Q: What does PBE+D3(BJ) give for Au?
A: The mean atomic volume is 17 Å³/atom.
In experiments on Au (Fm-3m), the volume is 16.96 Å³/atom (diffraction).

Q: What does r2SCAN give for Pb3ZrSn2O9 [Amm2, No. 38]?
A: The mean atomic volume is 14 Å³/atom.

Task: estimate the PBE result for Cd4TeS3 [P-43m, No. 215].
Answer: mean atomic volume 28 Å³/atom

Task: estimate the PBE result for Li2CuO2 [Immm, No. 71].
Answer: mean atomic volume 10 Å³/atom
In experiments on it, the volume is 9.62 Å³/atom (diffraction).

Q: What does r2SCAN+SOC give for La3Ce [Pm-3m]?
A: The mean atomic volume is 34 Å³/atom.

Task: estimate the PBEsol result for CaZnO2 [Cmmm, No. 65].
Answer: mean atomic volume 15 Å³/atom

Q: What does PBEsol give for CoNiCu [Imm2, No. 44]?
A: The mean atomic volume is 11 Å³/atom.

Q: What does PBEsol give for In3GaN4 [Pm, No. 6]?
A: The mean atomic volume is 14 Å³/atom.

Task: estimate the PW91 result for Sr3InN3 [P63/m].
Answer: mean atomic volume 21 Å³/atom

Q: What does PBE+D3(BJ) give for Sn2SSe3 [C2/m, No. 12]?
A: The mean atomic volume is 25 Å³/atom.

Q: What does PET-OMAD-S (machine-learned potential) give for Ru2GaAl [P4/mmm, No. 123]?
A: The mean atomic volume is 13 Å³/atom.

Task: estimate the PBEsol result for GaAuS3 [Cc, No. 9].
Answer: mean atomic volume 21 Å³/atom

Q: What does MACE-MPA-0 (machine-learned potential) give for MoCoNiSi6 [I4mm, No. 107]?
A: The mean atomic volume is 14 Å³/atom.

Q: What does LDA give for TaNbN2 [P-6, No. 174]?
A: The mean atomic volume is 11 Å³/atom.

Task: estimate the PBE+D3(BJ) result for GaTe [R3m, No. 160].
Answer: mean atomic volume 30 Å³/atom
Experimentally, GaTe (C2/m) has a volume of 29.94 Å³/atom (diffraction).

Q: What does LDA give for Sr2OS [R-3m]?
A: The mean atomic volume is 21 Å³/atom.

Q: What does PET-OMAD-S (machine-learned potential) give for CdHgTeSe [R3m, No. 160]?
A: The mean atomic volume is 31 Å³/atom.

Q: What does PET-OMAD-S (machine-learned potential) give for AlSb?
A: The mean atomic volume is 29 Å³/atom.
Experiment gives AlSb (F-43m) a volume of 28.86 Å³/atom (diffraction).

Q: What does revPBE give for TiSi [Cmmm, No. 65]?
A: The mean atomic volume is 15 Å³/atom.

Task: estimate the SevenNet-l3i5 (machine-learned potential) result for GeSiO4 [Cc, No. 9].
Answer: mean atomic volume 19 Å³/atom

Q: What does PET-OMat-S (machine-learned potential) give for TlSbPBr [R3m, No. 160]?
A: The mean atomic volume is 30 Å³/atom.

Q: What does r2SCAN give for SC16 GaAs [Pa-3]?
A: The mean atomic volume is 21 Å³/atom.
As measured, GaAs (F-43m) has a volume of 22.59 Å³/atom (diffraction).

Task: estimate the MACE-MPA-0 (machine-learned potential) result for β-Co.
Answer: mean atomic volume 11 Å³/atom
Experimentally, Co (Fm-3m) has a volume of 11.13 Å³/atom (291 K, diffraction).

Q: What does r2SCAN give for Mg3ZnO4 [Cmmm]?
A: The mean atomic volume is 9 Å³/atom.